Simulation summary

compound	space group	case	theory	result	experimental value
Ag2SnTe3	Fdd2, No. 43	I_Te defect (site 1 of 3), 1 out of 12	r2SCAN meta-GGA	computed widest gap near the Fermi level 0.470 eV; computed gap between filled and empty levels 0.000 eV	undoped Ag2SnTe3 (phase not stated): band gap = 0.08 eV (electrical)
NaS3Tl	Cm, No. 8	As_S defect (next to 2 S), 1 out of 18	r2SCAN0	computed widest gap near the Fermi level 2.156 eV; computed gap between filled and empty levels 2.156 eV; net spin moment of the cell 1 μB; largest spin moment on one atom 0.303 μB	-
Mg5O6Zn	P-3m1, No. 164	Hg_Zn defect, 1 out of 4	Hartree-Fock	computed widest gap near the Fermi level 12.75 eV; computed gap between filled and empty levels 12.75 eV	-
MnCN2	R-3m	-	HSE06 hybrid DFT	computed widest gap near the Fermi level 3.327 eV; computed gap between filled and empty levels 3.327 eV; largest spin moment on one atom 4.422 μB	band gap = 3.4 eV (powder, 295 K, N K-edge X-ray emission and absorption)
ReSTe	I-4m2, No. 119	-	r2SCAN0	computed widest gap near the Fermi level 1.332 eV; computed gap between filled and empty levels 1.332 eV	-
Mg2O8Zr3	C2/m, No. 12	Zr-site vanadium (site 2 of 2), 1 out of 6	vdW-DF2	computed widest gap near the Fermi level 1.888 eV; computed gap between filled and empty levels 0.309 eV	-
HfO2	Pca21	Pb substituting for Hf, 6.25% Pb	DD-r2SCANH	computed widest gap near the Fermi level 4.655 eV; computed gap between filled and empty levels 4.655 eV	undoped HfO2 (monoclinic, P21/c): band gap = 5.7 eV
Cs2F6NaTl	Fm-3m, No. 225	Si_Tl defect, 1 out of 4	DFT-LDA	computed widest gap near the Fermi level 3.414 eV; computed gap between filled and empty levels 0.000 eV	-
CsF5Pb2	I4/mmm, No. 139	V_Pb^× defect, periodic cell with 32 atoms	HSE06 hybrid DFT	computed widest gap near the Fermi level 3.040 eV; computed gap between filled and empty levels 3.040 eV	-
chalcopyrite P2SnZn	-	Te_Zn defect, Te doping level: 10%	HSE06 hybrid DFT	computed widest gap near the Fermi level 1.131 eV; computed gap between filled and empty levels 1.131 eV	undoped P2SnZn (I-42d): band gap = 1.45 eV (298 K)
chalcopyrite AlCuTe2	-	Hf_Al defect, Hf doping level: 10%	HISS	computed widest gap near the Fermi level 1.550 eV; computed gap between filled and empty levels 1.550 eV; net spin moment of the cell 1 μB; largest spin moment on one atom 0.615 μB	undoped AlCuTe2 (I-42d): band gap = 2.06 eV (approximate)
Ba2O7PV	Cm, No. 8	-	r2SCAN+rVV10	computed widest gap near the Fermi level 3.658 eV; computed gap between filled and empty levels 3.658 eV	-
Cu2ZnSiS4	Pmn21	Ge substituting for Zn, 1 in 4	r2SCAN+rVV10	computed widest gap near the Fermi level 1.756 eV; computed gap between filled and empty levels 1.756 eV	undoped Cu2ZnSiS4 (orthorhombic, wurtzite-derived, Pmn21): band gap = 3.04 eV
As4K7Ta	Pmn2_1, No. 31	V_As^× defect (8-fold site), periodic cell with 24 atoms	HSE06 hybrid DFT	computed widest gap near the Fermi level 0.687 eV; computed gap between filled and empty levels 0.687 eV; net spin moment of the cell 1 μB; largest spin moment on one atom 0.293 μB	undoped As4K7Ta (Pmn21): band gap = 1.8 eV
AuBa2ClO2	R-3m, No. 166	Br_Cl defect, 1 out of 7	HSE06 hybrid DFT	computed widest gap near the Fermi level 3.625 eV; computed gap between filled and empty levels 3.625 eV	-
As2In4PSb	I-42m, No. 121	Zn_In defect, 1 out of 16	r2SCAN+rVV10	computed widest gap near the Fermi level 0.271 eV; computed gap between filled and empty levels 0.000 eV	-